First-principles data

crystal, space group, case, theory, mean atomic volume [Å³ per atom], experimental value
Mg3TiRh4, "R-3m, No. 166", -, rMS-RPBEl, 14.8, -
Ti4RuCu3, P4mm, -, LDA, 13.6, -
W2ZnO4, Fd-3m, -, r2SCAN, 11.1, -
InZnRhO4, "Imma, No. 74", -, HSE06, 11.8, -
ScPdAg4, "F-43m, No. 216", -, optB86b-vdW, 17.9, -
InAl5PAs5, "Pmm2, No. 25", under 4 GPa, N12, 21.6, -
ZrGeO4, I-4m2, -, PBEsol, 12.4, ZrGeO4 (I41/a): volume 10.41 Å³/atom (diffraction)
Be3Zn3SeTe5, "P3m1, No. 156", -, r2SCAN, 24.6, -
Ge2BiInTe5, "Cm, No. 8", -, HSE06, 32.9, -
fct CoPt, -, -1% uniaxial deformation along [001], MEAM (force field), 13.5, unstrained CoPt (P4/mmm): volume 13.34 Å³/atom (diffraction)
LaPd4Zn, "Cmmm, No. 65", (100) plane strained biaxially by -3%, PET-OMat-S (machine-learned potential), 18.0, -
L12 NbIr3, -, -, HISS, 14.5, volume 14.75 Å³/atom (diffraction)
ordered Cd0.25Hg0.25Zn0.5Se, "P-42m, No. 111", -, MACE-MPA-0+D3(BJ) (machine-learned potential), 25.8, -
MgZn2Te3, "P31m, No. 157", -, OFR2, 29.4, -
ordered FrRb3Te1.5Se0.5, "Fmm2, No. 42", -, r2SCAN, 52.7, -
TiSiC2, "P-4m2, No. 115", -, PBEsol, 11.6, -